Computed values

| Formula | Space group | Case | Theory | Remark | Result | expt. |
|---|---|---|---|---|---|---|
| Hf2InS | #160 | - | SOGGA11 | - | mean density of states in a window of roughly ±0.2 eV centred on EF 0.485 states/eV per atom; average band velocity magnitude at EF 4.466 10⁵ m/s | - |
| Sc2Sn | #139 | - | PET-OMat-S (machine-learned potential) | doubtful: it relaxed to a cell whose proportions differ from the given one's by over 8% | C11 63.26 GPa; C12 88.34 GPa; C13 54.50 GPa; C33 71.70 GPa; C44 40.64 GPa | - |
| YNiHgSn2 | I-4m2 | - | SevenNet-l3i5 (machine-learned potential) | - | E_f -0.17 eV/atom | - |
| Hf2NbGa | #123 | - | PBEsol+DMFT | - | largest long-lived d-shell local moment in the paramagnetic state 0.205 μB; max. instantaneous d moment 1.737 μB; quasiparticle mass enhancement 1/Z 1.072 | - |
| Ag2W3Mo3O16 | #5 | - | SG4 | - | mean density of states in a window of roughly ±0.4 eV centred on EF 0.194 states/eV per atom | - |
| TiCoGe | P63/mmc | - | HSE06 | - | C44 70.79 GPa; Poisson's ratio νH in the Hill approximation 0.311; polycrystalline longitudinal elastic wave velocity vl 6.231 km/s; polycrystalline transverse sound velocity 3.264 km/s; elastic Debye temperature θD 462.2 K | - |
| zinc monoselenide | #225 | (001) biaxial strain, ε = +1% | HSE06 | - | atomic volume 19.2 Å^3/atom | unstrained ZnSe (F-43m): volume = 22.76 Å³/atom (diffraction) |
| LiBaAgVSe4 | #82 | - | PET-OMat-S (machine-learned potential) | - | atomic volume 26.7 Å^3/atom | - |
| Rb2KTlI4 | #10 | - | r2SCAN | - | softest optical mode frequency at q = 0 (negative if unstable) 23.42 cm-1 | - |
| CsK2ScP2O8 | #164 | +2.4% [11-20] uniaxial strain, lateral dimensions fixed | r2SCAN | - | softest optical mode frequency at q = 0 (negative if unstable) 57.52 cm-1; average high-frequency dielectric constant 2.833; static refractive index n(0) averaged over directions 1.683 | - |
| SnGe2O6 | #162 | - | WC | - | electron band mass 0.19 m0 | - |
| Au2Mn | #12 | - | r2SCAN+rVV10 | - | net magnetization 1.38 μB/atom | Au2Mn (tetragonal, I4/mmm): saturation moment per atom = 1.13 μB (in a saturating field, field-induced ferromagnetic state, fields up to 300 kOe, pulsed-field magnetization) |